DFT results

Tl4O3 in P21/m, sheet, 2 layers by rev-vdW-DF2 -> E_vac − E_CBM 3.8 eV
B11 TiCu (100), 4.6-Å-thick slab by WC -> calculated energy gap 0.0 eV
Bi2Sb4Se2Te7 in Cm by SevenNet-0+D3(BJ) (machine-learned potential) (remark: without LO-TO splitting) -> maximum zone-center phonon frequency (no LO-TO splitting) 167 cm⁻¹
O'3-NaNiO2 in C2/m by r²SCAN -> maximum site-projected spin moment 0.847 Bohr magnetons [observed: ordered moment = 1 μB (monoclinic Jahn-Teller distorted layered structure, powder, for Ni, neutron diffraction)]
ZrTa3C4 (010) in P21/m, 4.8-Å-thick slab by r²SCAN -> workfunction 3.9 eV
Zr3Ta2C5 in C2/m, point defect W_Zr (site 2 of 2), substituted fraction x = 1/9 by GGA-PBE -> density of electronic states g(E) within roughly 0.4 eV on either side of the Fermi level 0.270 states/eV per atom
η-AuSn4 in Ccce by optB88-vdW (remark: doubtful: it includes the strain energy of another functional's geometry) -> E_form 0.0 eV per atom [observed: AuSn4 (η, Aea2): formation enthalpy = -38.7 kJ/mol (273 K)]
Fe3Co2Ni (110) in P4/mmm, 6.1-Å-thick slab by GGA-PBE -> mean nearest-neighbour distance 2.410 Å, slab thickness between the outermost nuclei 4.178 Å, separation of the closest pair of atoms 2.356 Å